Calculated properties

We ran r2SCAN+U on Ni2F5 in C2/m and found that its formation energy is -1.95 eV per atom.
When Y2CaF8 in Fmm2, #42 is calculated with r2SCAN, the formation energy is -4.37 eV per atom.
We ran r2SCAN on Al2SiO in I-42d, #122 and found that its formation energy is -0.95 eV per atom.
We ran r2SCAN on Fe2Sc2Si2C in C2/m, #12 and found that its formation energy is -0.59 eV per atom.
We ran r2SCAN on GaInZn3O6 in Cm, #8 and found that its formation energy is -1.79 eV per atom.
When InTlICl in R3m, #160 is calculated with r2SCAN+rVV10, the formation energy is -0.79 eV per atom.
When CaAgIn4 in Cmcm is calculated with r2SCAN, the formation energy is -0.31 eV per atom.
When Bi2CuCa in P4/nmm, #129 is calculated with r2SCAN+rVV10, the formation energy is -0.41 eV per atom.
When GaCu3Ba4 in Pmm2, #25 is calculated with r2SCAN, the formation energy is -0.09 eV per atom.
We ran r2SCAN on Zn4Rh4Sr3 in I-43m, #217 and found that its formation energy is -0.44 eV per atom.
When Zn5LaSr4 in P4/mmm, #123 is calculated with r2SCAN, the formation energy is -0.20 eV per atom.
When SrO (Fm-3m) is measured, the formation enthalpy is -592 kJ/mol (298 K, Kubaschewski thermochemical tables). When SrO in P63/mmc, #194 is calculated with r2SCAN, the formation energy is -2.94 eV per atom.
We ran r2SCAN+U+rVV10 on Li3Tl3VCl8 in R-3m and found that its formation energy is -1.57 eV per atom.
We ran r2SCAN+rVV10 on C12H12CdI2N2 in C2/c, #15 and found that its formation energy is -0.12 eV per atom.
When ordered Mg0.625Zn0.375 in Cmmm, #65 is calculated with r2SCAN, the formation energy is -0.04 eV per atom.
We ran r2SCAN+U on Cs2PuBr4 in I4/mmm and found that its formation energy is -1.98 eV per atom.
We ran r2SCAN+rVV10 on NpCu2Ba2Se5 in C2/m, #12 and found that its formation energy is -1.58 eV per atom.
We ran r2SCAN+rVV10 on K2CeUTe4 in P2/m and found that its formation energy is -1.45 eV per atom.
When Rh4MgLa2Si3 in P-4m2, #115 is calculated with r2SCAN, the formation energy is -0.99 eV per atom.
When Ti2WP2 in P4/mbm is calculated with r2SCAN, the formation energy is -0.92 eV per atom.
We ran r2SCAN+rVV10 on Sr4Bi6Se13 in P21/m and found that its formation energy is -1.12 eV per atom.
We ran r2SCAN+rVV10 on YScTe in P4/nmm and found that its formation energy is -1.06 eV per atom.
When Ir3CoNa4S8 in R-3m, #166 is calculated with r2SCAN, the formation energy is -0.84 eV per atom.
We ran r2SCAN on Cs2NpO6 in Immm, #71 and found that its formation energy is -2.04 eV per atom.